First-principles data

Within PBE+D3(BJ), In3GaSe4 [Pm] is found to have a calculated Eg (direct) of 0.350 eV.
the CdZn₂Te₃ (112̄0) surface [P3m1, No. 156] (film thickness 6.5 Å) was studied in DFT-LDA, where its calculated Eg (direct) equals 1.664 eV.
Within PBE0, NaScZn4N4 [P2/m] is found to have a calculated Eg (direct) of 2.768 eV.
the HfSi₂C₃ (110) surface [Cmc2₁, No. 36] (film thickness 14.9 Å) was studied in HSEsol, where its calculated Eg (direct) equals 1.039 eV.
Within DFT-LDA, the (0001) surface of SnO2 [P3221] (10.6 Å film) is found to have a calculated Eg (direct) of 1.837 eV. Experimentally, bulk SnO2 (rutile, P42/mnm) has a band gap of 3.8 eV (powder, UV-vis-NIR diffuse reflectance).
Within HSE, the ordered Cd₀.₅Zn₀.₅O (112̄0) surface [R3m, No. 160] (film thickness 5.1 Å) is found to have a calculated Eg (direct) of 2.361 eV.
the GaBP₂ (112̄0) surface [P3m1, No. 156] (film thickness 3.5 Å) was studied in HSE06@PBE, where its calculated Eg (direct) equals 2.030 eV.
the ordered Ga₀.₇₅Al₀.₂₅As (112̄0) surface [P3m1, No. 156] (film thickness 8.0 Å) was studied in HSE06@PBE, where its calculated Eg (direct) equals 2.318 eV. Experiment gives Ga0.75Al0.25As (alloy, F-43m) a band gap of 1.81 eV (film, 300 K, direct, reflectivity).
Within HSE06@PBE, the vacancy-ordered double perovskite cesium hexachlorostannate (111) surface (film thickness 12.4 Å) is found to have a calculated Eg (direct) of 4.087 eV. Experimentally, bulk Cs2SnCl6 (vacancy-ordered double perovskite, Fm-3m) has a band gap of 3.9 eV.
Within HSE, AlBN₂ [P3m1, No. 156] is found to have a calculated Eg (direct) of 6.428 eV.
The (11-20) surface of ScAlO3 [R3c] (5.1 Å film) was studied in DFT-LDA, where its calculated Eg (direct) equals 3.753 eV.
A sheet of 2H-WTe2 [P63/mmc] (3 layers) was studied in HSE06@PBE, where its calculated Eg (direct) equals 1.558 eV.
A (110)-oriented slab of ordered Mg₀.₅Zn₀.₅O (≈8-Å-thick layer, film plane {100} in the underlying cubic frame, outermost Zn exchanged for Sn) was studied in HSE06@PBE, where its calculated Eg (direct) equals 3.767 eV.
A freestanding sheet of 1T-tin diselenide [P3̄m1, No. 164] (2-layer) was studied in HSE06@PBE, where its calculated Eg (direct) equals 1.545 eV. As measured, bulk SnSe2 (CdI2 type, P-3m1) has a smallest direct gap of 1.97 eV (single crystal, 77 K, allowed direct transitions, optical absorption edge).
Within GGA-PBEsol, the ordered Mg₀.₂₅Cd₀.₇₅S₀.₅Se₀.₅ (010) surface [Cm, No. 8] (film thickness 10.5 Å) is found to have a calculated Eg (direct) of 1.661 eV.
A freestanding sheet of tungsten dioxydibromide [Pmma, No. 51] (2-layer) was studied in HSE06@PBE, where its calculated Eg (direct) equals 1.980 eV.